Task: estimate the DFT-r2SCAN result for Cd substituting for Ag in AgHg2AlS4 (I-42m) (1 in 5).
Answer: unit-cell parameter a 5.838 Å, c lattice constant 11.19 Å, average bond length at the dopant site (4 nearest neighbors) 2.575 Å and ΔV/V (per-atom volumes) 1.282 %

Task: estimate the DFT-r2SCAN result for substitutional silicon on the germanium site (4-fold site) in orthorhombic Ca2Cu4PtGe3 (C222, No. 21) (1 of 9 replaced).
Answer: unit-cell parameter a 5.779 Å, b 5.774 Å, c lattice constant 10.23 Å, average bond length at the dopant site (4 nearest neighbors) 2.487 Å and ΔV/V (per-atom volumes) -0.468 %

Task: estimate the DFT-r2SCAN result for Au substituting for Si in B20 CoSi (P213) (1 in 16).
Answer: unit-cell parameter a 4.429 Å, average bond length at the dopant site (13 nearest neighbors) 2.620 Å and ΔV/V (per-atom volumes) 3.160 %

When KAs (P212121) is measured, a = 6.425, b = 6.681, c = 11.602 Å (293 K, diffraction, on the paper's own axes).
Q: What does DFT-r2SCAN give for orthorhombic KAs (P212121, No. 19)?
A: The unit-cell parameter a is 6.442 Å, the b is 6.701 Å and the c lattice constant is 11.62 Å.